Simulation summary

Formula, Space group, Case, measured, Theory, Remark, Atomic volume [Å^3/atom]
CuScNF, "P3m1, no. 156", -, -, WC, -, 14.5
NaPdIn, "F4̄3m, no. 216", at a pressure of 1.5 GPa, -, DFT-LDA, -, 20.9
rutile-type tungsten(IV) oxide, -, -, WO2 (P21/c): volume 11.09 Å³/atom (diffraction), DFT (PBE), -, 11.3
BiSbSeTe₂, "C2/m, no. 12", C2/m atomic arrangement with 56% mixed pairs, -, PET-OMat-S+D3(BJ) (machine-learned potential), -, 30.7
MgCu2-type ScNi₂, -, "biaxial ε_∥ = +1%, (001) plane", unstrained ScNi2 (Fd-3m): volume 13.84 Å³/atom (diffraction), DFT (r2SCAN), -, 13.5
PbH₄, "Cmcm, no. 63", -, -, DFT-LDA, -, 10.6
wurtzite gallium(III) phosphide, "P6₃mc, no. 186", uniaxial [11̄00] strain of +1%, unstrained GaP (F-43m): volume 20.24 Å³/atom (diffraction), DFT (PBEsol), -, 20.2
Sn3As4, P63/m, -, -, DFT (PBE), -, 33.7
PbAl₂HfO₆, "I4̄2m, no. 121", -, -, DFT (PBEsol), -, 10.3
TlI-type silver(I) chloride, -, -, AgCl (Fm-3m): volume 21.33 Å³/atom (diffraction), MACE-MPA-0+D3(BJ) (machine-learned potential), -, 20.1
Mn₂NCl, "R3̄m, no. 166", -, -, DFT (PBEsol), not the ground state, 11.8
WMo3S8, Pmm2, -, -, rev-vdW-DF2, -, 17.9
Mo3ReS8, P-6m2, -, -, PBE+D3(BJ), -, 17.1
Li₅Cl₄Br, "Immm, no. 71", -, -, PET-OMAD-S (machine-learned potential), -, 17.0
B20 CoGe, P213, -, -, SevenNet-l3i5 (machine-learned potential), -, 12.5
NbVO₅, "Cm, no. 8", "biaxial ε_∥ = -3.6%, (001) plane", -, DFT (PBEsol), -, 12.6
Ge11Sn, Cm, -, -, GFN1-xTB (tight binding), -, 24.9
Pt₂RuNiSi₄, "Pm, no. 6", -, -, DFT (PBE), -, 14.2
wurtzite HgSe, P63mc, -, HgSe (F-43m): volume 27.98 Å³/atom (diffraction), LAK, -, 31.6
α-molybdenum(III) chloride, -, "biaxial ε_∥ = -3.6%, (001) plane", unstrained MoCl3 (C2/m): volume 22.22 Å³/atom (diffraction), rVV10, -, 21.6
TaSiC2, P3m1, P3m1 order with 25% unlike pairs, -, DFT (PBEsol), -, 12.1
PtPdGe2, Pmn21, at 7.5 GPa, -, PET-OMat-S (machine-learned potential), -, 15.9
Ba₂AgAuAs₂, "P6̄m2, no. 187", -, -, MACE-MPA-0 (machine-learned potential), -, 28.2
Co₃PdNi₂, "P3m1, no. 156", -, -, revPBE, -, 12.0